{"compound": "strontium copper nitride SrCuN", "space_group": "No. 194", "method": "PBEsol", "bulk modulus B [GPa]": 97}
{"compound": "BaCO3", "space_group": "P63/mmc", "method": "PBEsol", "mean atomic volume [Å3/atom]": 13.9, "experiment": "BaCO3 (Pnma): volume 15.19 Å³/atom (diffraction)"}
{"compound": "AgCuAl intermetallic", "space_group": "No. 156", "system": "+6.75% shear strain between [1-100] and [11-20]", "method": "CHGNet 0.3.0 (machine-learned potential)", "energy relative to the unstrained structure [meV atom⁻¹]": 5.594, "shear stress τ [GPa]": 1.779}
{"compound": "PbCoOSe", "space_group": "No. 63", "method": "PBEsol", "formation energy per atom [eV/atom]": -0.48}
{"compound": "barium hafnium ruthenium oxide Ba₂HfRuO₆", "space_group": "No. 123", "system": "+0.8% biaxial strain in the (001) plane", "method": "SevenNet-0 (machine-learned potential)", "remark": "not the ground state", "mean atomic volume [Å3/atom]": 14.3}
{"compound": "Zn3PSb", "space_group": "Pmm2", "system": "+1.2% biaxial strain in the (001) plane", "method": "MACE-MPA-0 (machine-learned potential)", "mean atomic volume [Å3/atom]": 22.0}
{"compound": "Sn₂CSi₅", "space_group": "No. 6", "method": "GFN1-xTB (tight binding)", "lowest Γ-point phonon frequency excluding acoustic modes (imaginary reported as negative) [cm⁻¹]": 13.79}
{"compound": "ordered Hf₀.₂₅Zr₀.₇₅N", "space_group": "No. 123", "system": "+2.4% biaxial strain in the (001) plane", "method": "r2SCAN+rVV10", "density of states at the Fermi level [states/eV per atom]": 0.315}